Formula	Space group	System	Method	Remark	Result	measured
monoclinic As₄Se₃Te₃	Cm	-3% biaxial strain in the (100) plane	PET-OMAD-S+D3(BJ) (machine-learned potential)	-	lowest zone-center optical phonon frequency (negative if imaginary) 43.87 cm-1	-
monoclinic Ba₂Ca₂GeO₈Si	Pm	-	DD-RSH-CAM	-	calculated energy gap 7.8 eV	-
trigonal Si₅Sn	P3m1	-	LDA	-	lowest zone-center optical phonon frequency (negative if imaginary) 70.14 cm-1	-
SrCu3Ag2	Imm2	-	PBEsol+D3(BJ)	-	atomic volume 17 Å3/atom	-
post-perovskite MgGeO3	Cmcm	-	HSE06	-	calculated energy gap 4.7 eV	MgGeO3 (Pbca): optical gap = 5.68 eV (polycrystal, 295 K, diffuse reflectance)
tetragonal CuGeNb	I4/mmm	-	r²SCAN	-	atomic volume 15 Å3/atom	-
tetragonal MoNbTiZn	P4mm	-	HSE06	-	density of states within about 0.2 eV of the Fermi energy 0.652 states/eV per atom; Fermi-surface average of vF 3.464 10⁵ m/s; G_VRH 37.03 GPa; polycrystalline Young's modulus (Hill) 103.1 GPa; C11 261.5 GPa; C12 142.3 GPa	-
Fr2Rb4IBr5	C2/m	-	DD-RSH-CAM+SOC	-	calculated energy gap 6.4 eV	-
CdBiO2I	I4mm	-	MACE-MPA-0 (machine-learned potential)	without LO-TO splitting	top zone-centre optical mode 440 cm-1	-
tetragonal Ca₂LiNRh	P4/mmm	-	HSE06	-	formation energy -0.4 eV atom⁻¹	-
orthorhombic AlAsGaInP₂	C222₁	-	HSE06	-	calculated energy gap 2.1 eV	-
AuNiP	P4/nmm	-	r²SCAN	-	bulk resistivity × MFP, c direction 9.077 10⁻¹⁶ Ω m²	-
rhombohedral IrRbS₂	R-3m	-	PBEsol on HSE06 bands + spin-orbit coupling	-	direction-averaged μe at 300 K 115.4 cm² V⁻¹ s⁻¹; basal-plane electron mobility at 300 K 143.5 cm² V⁻¹ s⁻¹; μe,∥c (300 K) 59.12 cm² V⁻¹ s⁻¹; orientation-averaged mobility of holes at 300 K 20.12 cm² V⁻¹ s⁻¹; basal-plane μp at 300 K 25.89 cm² V⁻¹ s⁻¹; out-of-plane (c-axis) hole mobility at 300 K 8.586 cm² V⁻¹ s⁻¹	-
tetragonal BrCl₄Cs₂ISn	I4mm	-	SCAN0	-	mixing energy relative to Cs₂SnCl₄Br₂ and Cs₂SnCl₄I₂ in the I4/mmm structure 3.320 meV/atom	-
tetragonal MgPd₂Pt	P4/mmm	+2% biaxial strain in the (001) plane	HSE12s	without LO-TO splitting	top zone-centre optical mode 252 cm-1	-
tetragonal Cl₄Fr₂I₂Mn	I4/mmm	-	r²SCAN	-	atomic volume 35 Å3/atom	-
monoclinic S₈SnTi₂Zr	Cm	-	LDA	-	atomic volume 20 Å3/atom	-
LaNbO4	P2/c	-	r2SCAN+rVV10	-	calculated smallest direct gap 4.041 eV	LaNbO4 (C2/c): optical gap = 4.35 eV (from a fit that allows for excitons, at an unstated temperature, by diffuse reflectance, on a powder)
trigonal CNSi₂Ta₄	P-3m1	-	HSE06	-	calculated energy gap 0.0 eV	-
tetragonal Ag₂CuPSe₄	I-4	-	MACE-MPA-0 (machine-learned potential)	-	G_VRH 12.57 GPa; polycrystalline Young's modulus (Hill) 34.66 GPa; C11 63.77 GPa; C12 44.62 GPa; C13 40.52 GPa; C33 53.04 GPa	-
tetragonal As₂PbSn	I-42d	on the lattice of CdSnAs2	r²SCAN	-	density of states within about 0.2 eV of the Fermi energy 0.284 states/eV per atom	-
KRbAl2Te4	P2/m	-	PET-OMAD-S (machine-learned potential)	-	lowest zone-center optical phonon frequency (negative if imaginary) 36.97 cm-1	-
BeZn2Te3	P3m1	-	PET-MAD-S 1.6+D3(BJ) (machine-learned potential)	-	lowest zone-center optical phonon frequency (negative if imaginary) 43.93 cm-1	-
Ga5AlP2As4	R3	-	SevenNet-0 (machine-learned potential)	-	lowest zone-center optical phonon frequency (negative if imaginary) 74.50 cm-1	-